First-principles data

formula; space group; case; theory; remark; ω_max(Γ) [cm⁻¹]; experimental value
rhombohedral ZnInPS; R3m; -; PBEsol; without LO-TO splitting; 342; -
monoclinic Na2ZnSiSe2S2; C2; -; r2SCAN; without LO-TO splitting; 518; -
monoclinic IrAgTe4; P2/m; at 1 GPa; PBEsol; without LO-TO splitting; 181; -
tetragonal Cs2YbCl4; I4/mmm; +1.5% biaxial strain in the (001) plane, other dimensions held; PBEsol; without LO-TO splitting; 227; -
trigonal TiPtS3Te; P3m1; -; HSE06+D3(BJ); without LO-TO splitting; 369; -
tetragonal MgTiGa2; P4/mmm; +1.6% uniaxial strain along [001], other dimensions held; PBEsol; without LO-TO splitting; 320; -
tetragonal CaCo2Si2; I4/mmm; +2.4% biaxial strain in the (001) plane; PET-MAD-S 1.6 (machine-learned potential); without LO-TO splitting; 367; -
rhombohedral Li2Hg2PSb; R3m; -1.5% uniaxial strain along [1-100], other dimensions held; PET-MAD-S 1.6 (machine-learned potential); without LO-TO splitting; 309; -
orthorhombic Nb8Tl; Fmmm; -; GFN1-xTB (tight binding); "doubtful: it relaxed to a cell whose proportions differ from the given one's by over 8%; without LO-TO splitting"; 182; -
MgCu2SiSeTe3; Cm; -; r2SCAN; without LO-TO splitting; 368; -
rhombohedral MgCd4S5; R3m; -3.6% biaxial strain in the (11-20) plane; HSE06; without LO-TO splitting; 388; -
C40 CrSi2; P6222; -1% biaxial strain in the (0001) plane; r2SCAN; without LO-TO splitting; 500; unstrained CrSi2 (P6422): highest zone-centre phonon 456 cm⁻¹ (single crystal, 295 K, circularly polarised Raman)